Computed values

* Rb2LiGaF6 in Fm-3m: r2SCAN density 4.429 g/cm³, mean distance to the nearest neighbour 2.133 Å, lattice constant a 8.155 Å, mean distance from the Rb site to its 12 nearest neighbours 2.886 Å [experiment: a = 8.208 Å (powder, X-ray diffraction)]
* Cd2AgInS4 in Cm: r2SCAN density 4.769 g/cm³, mean distance to the nearest neighbour 2.489 Å, lattice constant a 15.14 Å, lattice constant b 4.132 Å, lattice constant c 7.196 Å, β of the conventional cell 117.1 °
* Cs2H4AsP in Imm2: r2SCAN density 3.353 g/cm³, mean distance to the nearest neighbour 1.950 Å, lattice constant a 6.193 Å, lattice constant b 10.06 Å, lattice constant c 5.974 Å, mean distance from As to its 2 nearest neighbours 1.530 Å
* PdCu4Sn in F-43m: r2SCAN density 9.731 g/cm³, mean distance to the nearest neighbour 2.571 Å, lattice constant a 6.891 Å, mean distance from the Pd site to its 16 nearest neighbours 2.888 Å